Computed values

## Tm3GaO6 in Cmc2_1, orthorhombic
r2SCAN results
mean atomic volume: 12.6 A^3/atom

## Cu5Sn4Sb2 in P-3m1, trigonal
r2SCAN+rVV10 results
mean atomic volume: 19.4 A^3/atom

## As2Te3 in P21/c
r2SCAN+rVV10 results
mean atomic volume: 30.8 A^3/atom
experiment: As2Te3 (C2/m): volume 28.25 Å³/atom (diffraction)

## NaCu3Mn4O12 in Im-3, cubic
r2SCAN results
mean atomic volume: 9.1 A^3/atom

## Sc8SbO4(AsO4)7 in I-42m, tetragonal
r2SCAN results
mean atomic volume: 11.7 A^3/atom

## CsV9Sn7Sb4 in P6/mmm, hexagonal
r2SCAN+rVV10 results
mean atomic volume: 22.9 A^3/atom

## full-Heusler Fe2TaGa
r2SCAN+rVV10 results
mean atomic volume: 12.5 A^3/atom

## Ag2Te3O8 in P2_1/c, monoclinic
r2SCAN results
mean atomic volume: 15.4 A^3/atom

## Ni2CuAl in P4/mmm, tetragonal
r2SCAN results
mean atomic volume: 11.2 A^3/atom

## BaLa5Ni4B4ON5 in P4/mmm, tetragonal
r2SCAN+rVV10 results
mean atomic volume: 14.2 A^3/atom

## CeRhAuSi in Cmcm, orthorhombic
r2SCAN results
mean atomic volume: 19.8 A^3/atom

## Ba3GeO5 in P4/mmm, tetragonal
r2SCAN results
mean atomic volume: 16.3 A^3/atom